Simulation summary

Q: What does MACE-MPA-0 (machine-learned potential) give for PtNi5 (Cmmm) (-1% uniaxial strain along [001])?
A: The cell volume per atom is 11.8 Å3/atom.

Task: estimate the DFT-PBEsol result for HfMn3Fe3Ge6 (P2).
Answer: cell volume per atom 13.2 Å3/atom

Q: What does optB88-vdW give for PbBrI (R3m) (-1.2% (0001) biaxial strain)?
A: The cell volume per atom is 40.0 Å3/atom.

Task: estimate the MS2 result for orthorhombic barium titanium oxide.
Answer: cell volume per atom 12.9 Å3/atom
Measurements on BaTiO3 (Amm2) find a volume of 12.87 Å³/atom (diffraction).

Task: estimate the rev-vdW-DF2 result for tetratin triphosphide (Sn₄P₃) (R3̄m) (uniaxial strain ε = +0.75% along [112̄0]).
Answer: cell volume per atom 25.0 Å3/atom

Task: estimate the PET-OMAD-S (machine-learned potential) result for Mg₄PCl₅ (P6̄2m).
Answer: cell volume per atom 24.1 Å3/atom

Q: What does MACE-MPA-0 (machine-learned potential) give for the tantalum vanadium nitride Ta₄VN₅ (P6̄m2) (+1.6% (0001) biaxial strain)?
A: The cell volume per atom is 10.8 Å3/atom.

Q: What does DFT-PBEsol give for nickel monosilicide (NiSi) (Pmmn)?
A: The cell volume per atom is 11.3 Å3/atom.
In the lab, NiSi (Pnma) shows a volume of 12.09 Å³/atom (diffraction).

Q: What does vdW-DF2 give for the lanthanum tantalum oxide La₂Ta₂O₉ (C2/m)?
A: The cell volume per atom is 15.8 Å3/atom.

Task: estimate the DFT-PBEsol result for ScGaN2 (P4/mmm).
Answer: cell volume per atom 10.4 Å3/atom

Q: What does PET-OMat-S (machine-learned potential) give for Ga₄PAs₃ (I4̄2m) (-4.5% (001) biaxial strain)?
A: The cell volume per atom is 21.8 Å3/atom.

Q: What does PET-MAD-S 1.6 (machine-learned potential) give for the zirconium niobium titanium silicide ZrNbTi₂Si₄ (Pmm2)?
A: The cell volume per atom is 16.0 Å3/atom.

Q: What does PET-OMAD-S (machine-learned potential) give for GeSi₅N₈ (Pm)?
A: The cell volume per atom is 10.8 Å3/atom.

Q: What does DFT-PBE give for AlH2F (P4/mmm)?
A: The cell volume per atom is 10.6 Å3/atom.

Q: What does DFT-PBE give for the barium calcium hafnium oxide BaCaHf₂O₆ (Fm3̄m)?
A: The cell volume per atom is 14.3 Å3/atom.

Task: estimate the PET-OMat-S (machine-learned potential) result for SnPb₅S₄Se₂ (P1) (+1% (001) biaxial strain).
Answer: cell volume per atom 28.2 Å3/atom

Q: What does PET-OMat-S (machine-learned potential) give for Ni₃Fe intermetallic (Pmmn)?
A: The cell volume per atom is 11.0 Å3/atom.
Experiment gives Ni3Fe (Pm-3m) a volume of 11.14 Å³/atom (diffraction).

Q: What does SCAN give for TaTiW₂ intermetallic (Pmmm)?
A: The cell volume per atom is 16.1 Å3/atom.

Q: What does DFT (LDA) give for the lead tin titanium oxide Pb₂SnTiO₆ (I4mm)?
A: The cell volume per atom is 12.7 Å3/atom.

Task: estimate the DFT-r2SCAN result for Sr2ZrTiO6 (I4/m).
Answer: cell volume per atom 12.9 Å3/atom

Q: What does DFT-r2SCAN give for BaPbF4 (R-3m)?
A: The cell volume per atom is 18.4 Å3/atom.

Q: What does PET-OMat-S (machine-learned potential) give for TiSiN₂O (P2₁) (+3% (001) biaxial strain)?
A: The cell volume per atom is 14.6 Å3/atom.

Task: estimate the DFT-PBEsol result for ZnNa₂GeO₄ (Pmm2).
Answer: cell volume per atom 10.5 Å3/atom
When ZnNa2GeO4 (Pc) is measured, the volume is 13.26 Å³/atom (diffraction).

Q: What does PET-OMat-S+D3(BJ) (machine-learned potential) give for HgCu₂SiTe₄ (Ama2)?
A: The cell volume per atom is 27.5 Å3/atom.